wurtzite InAs (No. 186); r2SCANh; theoretical band-gap energy: 0.58 eV; vs lab value: InAs (wurtzite, P63mc): band gap 0.48 eV (nanostructure, 10 K, polarized photocurrent spectroscopy)
Ag₃PSe₄ (No. 31); hybrid DFT (HSE06); theoretical band-gap energy: 1.31 eV
SmBiTe₃ (No. 160); r2SCAN+rVV10 (remark: 4f levels left out); theoretical band-gap energy: 1.26 eV
Hf₃ZrO₈ (No. 121); hybrid DFT (HSE06); theoretical band-gap energy: 6.15 eV
Cd₄BeTe₅ (No. 82); G0W0 with spin-orbit coupling; theoretical band-gap energy: 1.96 eV
K2B2S7 (C2/c); hybrid DFT (HSE06); theoretical band-gap energy: 3.75 eV
chalcopyrite MgGeAs₂; hybrid DFT (HSE06); theoretical band-gap energy: 1.41 eV
CaY2O (R-3m); hybrid DFT (HSE06); theoretical band-gap energy: 0.00 eV
Ca6Ge2O (P21/c); G0W0 with spin-orbit coupling; theoretical band-gap energy: 1.06 eV
Bi₄Te₃Se₃ (No. 8); hybrid DFT (HSE06); theoretical band-gap energy: 0.51 eV
HfAsSe (No. 71); DFT (r2SCAN); theoretical band-gap energy: 0.00 eV
Ag₂CdSiS₄ (No. 121); hybrid DFT (HSE06); theoretical band-gap energy: 2.15 eV; vs lab value: Ag2CdSiS4 (Pmn21): band gap 2.56 eV (powder, diffuse reflectance)